Task: estimate the Stillinger-Weber (force field) result for Cd3HgSe3Te (space group P3m1).
Answer: volume 29.1 A^3/atom

Task: estimate the optPBE-vdW result for Sr4AsBiO (space group No. 107).
Answer: volume 30.4 A^3/atom

Task: estimate the PBEsol result for In2SeCl4 (space group No. 139).
Answer: volume 29.4 A^3/atom

Q: What does PBEsol give for V2CGe (space group P63/mmc)?
A: The volume is 11.5 A^3/atom.

Q: What does HSE06 give for MgMnNi4Au2N2 (space group I4/mmm) (-3% biaxial strain in the (100) plane) (remark: not the ground state; doubtful)?
A: The volume is 11.7 A^3/atom.

Task: estimate the vdW-DF3-opt2 result for B2 RuAl (-1.5% (110) biaxial strain).
Answer: volume 13.1 A^3/atom
Experimentally, unstrained RuAl (Pm-3m) has a volume of 13.39 Å³/atom (diffraction).

Q: What does r2SCAN+rVV10 give for RbLi2InBr5Cl (space group No. 1) (pressure: 2 GPa)?
A: The volume is 28.0 A^3/atom.

Task: estimate the r2SCAN+rVV10 result for Rh2Ni2Mg3In (space group No. 69) (-1.5% (100) biaxial strain).
Answer: volume 14.3 A^3/atom

Q: What does PET-MAD-S 1.6 (machine-learned potential) give for Hf2GaSb3 (space group No. 115) (pressure: 3 GPa)?
A: The volume is 21.5 A^3/atom.

Task: estimate the WC result for Na2CdCl4 (space group No. 65).
Answer: volume 25.2 A^3/atom

Q: What does r2SCAN+rVV10 give for TaS2 (space group No. 166) (-0.8% (0001) biaxial strain)?
A: The volume is 19.6 A^3/atom.
In the lab, unstrained TaS2 (Fmm2) shows a volume of 35.06 Å³/atom (diffraction).

Q: What does r2SCAN+SOC give for ZrNbSb (space group I4/mmm)?
A: The volume is 21.2 A^3/atom.